First-principles data

HSE06 gives the (100) surface of Mn2CrCGe [I4/mcm] (5.2 Å film) a computed VBM–CBM gap of 0.00 eV.

HSE06 gives the Sc-Ni-Li-Al compound ScNiLiAl [Imm2] a computed VBM–CBM gap of 0.00 eV.

HSE12 gives the (11-20) face of AlP3 (aluminum phosphide) [R-3m] (10.6 Å film) a computed VBM–CBM gap of 0.66 eV.

r²SCAN gives the Ir-Cu compound Ir3Cu2 [R-3m] a computed VBM–CBM gap of 0.00 eV.

HISS gives the D022 MoNi3(100) surface (3.5 Å film) a computed VBM–CBM gap of 0.00 eV.

HSEsol gives Y4Ni3Ga [Pmm2] a computed VBM–CBM gap of 0.00 eV.

r²SCAN predicts that the (001) face of Ca2MgO3 (calcium magnesium oxide) [Immm] (9.8 Å film) has a computed VBM–CBM gap of 2.46 eV.

LDA predicts that a free-standing 2D crystal of zirconium(IV) selenide [R-3m] (1 layer) has a computed VBM–CBM gap of 0.44 eV. Experiment gives ZrSe2 (P-3m1) a band gap of 1.1 eV (film, doped, 1 layer, 300 K, ARPES).